Computed values

At the DFT (PBE) level, PtPdGe2 (010) in Pmn21 (11.4-Å-thick slab) shows a work function of 4.42 eV.
According to DFT (PBEsol), a (10-10) film of AlN (about 8 Å thick, with B for the outermost Al) has an electron affinity of 3.22 eV.
At the WC level, HfNi2Si2 (100) in I4/mmm (9.3-Å-thick slab) (remark: doubtful: it includes the strain energy of another functional's geometry) shows a surface energy of 2.60 J/m².
At the DFT (r2SCAN) level, the neutral B vacancy (VB) in cristobalite-type BAsO4 (calculated in a cell of 30 atoms) shows a mean outward shift of the defect site's first shell of neighbours of -0.086 Å and a largest shift of a host atom of 0.709 Å.
At the AM05 level, ordered Hg0.2Zn0.8Se0.8Te0.2 (100) in Imm2 (6.3-Å-thick slab) (remark: doubtful: it includes the strain energy of another functional's geometry) shows a surface energy of 0.34 J/m².
According to DFT (r2SCAN), TiHfCN (11-20) in R3m (7.8-Å-thick slab) has a surface energy of 3.29 J/m².
At the PBE+D3(BJ) level, a 2D sheet of HgPBr in Cm (layer number N = 1) shows a calculated band gap of 0.00 eV.
According to HSE06@PBE, CaZn2As2 in P-3m1 has a calculated smallest direct gap of 1.072 eV.
At the DFT (r2SCAN) level, CuO in P42/mmc shows a volume of 10.7 Å³ per atom. Experimentally, CuO (C2/c) has a volume of 10.13 Å³/atom (diffraction).
At the rev-vdW-DF2 level, NiAl5 in C2/m (under +4.5% of biaxial strain in the (001) plane ({111} on the underlying cubic axes)) shows a density of states within about 0.4 eV of the Fermi level of 0.410 states/eV per atom.
At the MACE-MPA-0 (machine-learned potential) level, the (001) surface of monoclinic HfO2 in P21/c (10.6 Å film) shows a surface energy of 1.19 J/m².
At the DFT-LDA level, Zr3Ga2 (100) in P4/mbm (14.5-Å-thick slab) (remark: doubtful: it includes the strain energy of another functional's geometry) shows a surface energy of 2.30 J/m².
According to DFT (PBE), alpha-quartz SiO2 (0001) (16.4-Å-thick slab) has an electron affinity of 4.51 eV. In the lab, SiO2 (phase not stated) shows an electron affinity of 0.9 eV.
According to SCAN, ordered Sc0.25In0.25Ga0.5N in P1 (remark: doubtful: it includes the strain energy of another functional's geometry) has an energy of mixing from InGaN2 and ScGaN2 in the Cm structure of 4.010 meV/atom.
At the DFT (PBE) level, the (110) surface of NiSi2 in Fm-3m (9.5 Å film) shows a work function of 4.77 eV. Experiment gives NiSi2 (Fm-3m) a work function of 5.03 eV.
At the DFT-LDA level, a (110) film of NiAl (about 14 Å thick, with Ti for the outermost Al) shows a density of states within about 0.2 eV of the Fermi level of 0.528 states/eV per atom.